Sc5Se2 (space group C2/c) by r²SCAN → ΔHf -0.97 eV atom⁻¹
CuGePSe (space group R3m, no. 160) by r²SCAN → ΔHf -0.20 eV atom⁻¹
Sr₂Cu₆P₅ (space group I4/mmm, no. 139) by GGA-PBEsol → ΔHf -0.51 eV atom⁻¹
Zr4Zn2O (space group Pbam) by r²SCAN → ΔHf -0.81 eV atom⁻¹
AgCuCdSiS₄ (space group I4̄, no. 82) by HSE06+D3 → ΔHf -0.59 eV atom⁻¹
PbCu₂TeS₂ (space group Cmc2₁, no. 36) by r²SCAN → ΔHf -0.28 eV atom⁻¹
CaBeSi₂As₄ (space group I4̄, no. 82) by r²SCAN → ΔHf -0.29 eV atom⁻¹
Ba₂Ca₂As₂O (space group I4/mmm, no. 139) by r2SCAN+rVV10 → ΔHf -2.00 eV atom⁻¹
Ca₂AuSi₂ (space group C2/m, no. 12) by r²SCAN → ΔHf -0.69 eV atom⁻¹
Li₄SeO₅ (space group C2/c, no. 15) by HSE → ΔHf -1.65 eV atom⁻¹
RuAsTe (space group P21/c) by r²SCAN → ΔHf -0.48 eV atom⁻¹
Mn₅Ge (space group P1̄, no. 2) by r²SCAN → ΔHf -0.05 eV atom⁻¹
Bi6NpO12 (space group R-3) by HSE → ΔHf -1.52 eV atom⁻¹
Cu2MgSnTe4 (space group I-42m) by r2SCAN+rVV10 → ΔHf -0.36 eV atom⁻¹
FePd₆Bi (space group P4/mmm, no. 123) by r²SCAN → ΔHf -0.19 eV atom⁻¹
tetragonal GeS₂ (space group I4̄2d, no. 122) by r2SCAN+rVV10 → ΔHf -0.40 eV atom⁻¹ [lab value: GeS2 (P21/c): formation enthalpy -125 kJ/mol (at 298 K, by fluorine bomb calorimetry)]